First-principles data

With SCAN, we obtain for Ti₃AlC₂ MAX phase an atomic volume of 13 Å³ per atom.

Calculations on thio-LISICON Li₄GeS₄ with DFT (PBEsol) yield a computed minimum direct band gap of 2.45 eV. In experiments on it, the band gap is 4.13 eV (orthorhombic).

Calculations on GaV4S8 in F-43m with r2SCAN+rVV10 yield an E_f of -1.2 eV per atom.

Calculations on CeRhAs in Pnma, #62 with vdW-DF3-opt2 yield an E_f of -1.1 eV per atom.

Calculations on Sr in Fm3̄m, #225 with vdW-DF2 yield a G_iso of 6.97 GPa, a polycrystalline Young's modulus E of 17.6 GPa, a ν (polycrystalline) of 0.263, a C11 of 15.3 GPa, a C12 of 10.9 GPa and a C13 of 10.9 GPa. Experiment gives it a shear modulus of 6.03 GPa (α (A1), 298 K), a Young's modulus of 16 GPa (fcc), a Poisson's ratio of 0.28 (α (A1), 298 K), a C11 of 14.7 GPa (single crystal, 298 K) and a C12 of 12.04 GPa (from measured phonon spectra).

Calculations on NaOsO3 in Pnma with rev-vdW-DF2 (remark: in its own antiferromagnetic order) yield a magnetization M of 0.0 μB per atom.

Calculations on NbAu₂ in P6/mmm, #191 with revTPSS yield an E_f of -0.2 eV per atom.

Calculations on natalyite (NaVSi₂O₆) with revPBE yield a V spin moment of 1.49 μ_B.

With PBE0, we obtain for CeIn₃ in Pm3̄m, #221 an E_f of -0.6 eV per atom. As measured, it has a formation enthalpy of -47.88 kcal/mol, or -0.5191 eV/atom (AuCu3 type, 298 K, DTA).

Calculations on orthorhombic Sb₂Se₃ with BLYP (remark: it relaxed far from the starting structure; without LO-TO splitting) yield a highest optical phonon frequency at Γ of 220 cm^-1. In the lab, Sb2Se3 (Pnma) shows a highest zone-centre phonon of 213.3 cm⁻¹ (orthorhombic Pbnm, single crystal, Raman spectroscopy).

With r2SCAN meta-GGA, we obtain for wurtzite InN an E_f of -0.1 eV per atom. When InN (P63mc) is measured, the formation enthalpy is -4.2 kcal/mol (298 K).

Calculations on zircon-type TmPO₄ with r2SCAN+D4 yield an E_f of -3.4 eV per atom. Measurements on it find a formation enthalpy of -1965 kJ/mol (powder, 298.15 K, oxide-melt solution calorimetry).

Calculations on pyrite CoS₂ with B3LYP yield an atomic volume of 16 Å³ per atom. When it is measured, the volume is 14.16 Å³/atom (295 K, diffraction).

With r2SCAN0, we obtain for NaV₂O₄ in C2/c, #15 a magnetization M of 0.4 μB per atom.

With revPBE, we obtain for ScAlO3 perovskite in Pnma a C33 of 364 GPa, a C44 of 106 GPa and a C66 of 140 GPa.

Calculations on lorándite TlAsS₂ with HSE06 hybrid DFT yield a computed Eg of 2.5 eV. When it is measured, the band gap is 2.25 eV (lorandite, single crystal, polarized optical spectroscopy).

Calculations on rock-salt PbTe with HSE06+D3 yield an E_f of -0.4 eV per atom. Experiment gives it a formation enthalpy of -70.7 kJ/mol, or -0.366 eV/atom (298 K).

Calculations on rutile TiO2 in P42/mnm with BLYP yield a G_iso of 108 GPa, a polycrystalline Young's modulus E of 274 GPa, a ν (polycrystalline) of 0.266, a C11 of 247 GPa, a C12 of 152 GPa and a C13 of 138 GPa. In experiments on it, the shear modulus is 113.1 GPa (rutile), the Young's modulus is 282 GPa (rutile, polycrystal, 298 K), the Poisson's ratio is 0.28 (rutile), the C11 is 271.4 GPa (rutile, single crystal, 298 K, adiabatic), the C12 is 176 GPa (rutile, single crystal, 293 K) and the C13 is 149.57 GPa (rutile, single crystal, 298 K).

Calculations on BaGd₂ZnO₅ in Pnma, #62 with r2SCAN meta-GGA yield a Gd spin moment of 6.87 μ_B.

With rVV10, we obtain for YVO₄ in I4₁/amd, #141 a computed minimum direct band gap of 2.79 eV. Experiment gives YVO4 (I41/amd) a band gap of 3.7 eV (host lattice of activated phosphor).

With RPBE, we obtain for Ba₂BiInSe₅ in Cmc2₁, #36 an E_f of -1.2 eV per atom.

Calculations on NiTa2O6 in P42/mnm with rVV10 yield an atomic volume of 12 Å³ per atom. Experiment gives it a volume of 11.33 Å³/atom (diffraction).

Calculations on rhombohedral Sb2Te3 in R-3m with optB86b-vdW yield a lattice parameter a of 4.312 Å and a unit-cell edge length c of 30.369 Å. As measured, it has a = 4.27, c = 30.4 Å (single crystal, approximate, hexagonal cell).

With MS2, we obtain for LiGaS₂ in Pna2₁, #33 a lattice parameter a of 6.526 Å, a cell parameter along the b axis of 7.838 Å and a unit-cell edge length c of 6.235 Å. In experiments on LiGaS2 (Pna21), a = 6.516, b = 7.864, c = 6.221 Å (powder X-ray diffraction, on the paper's own axes).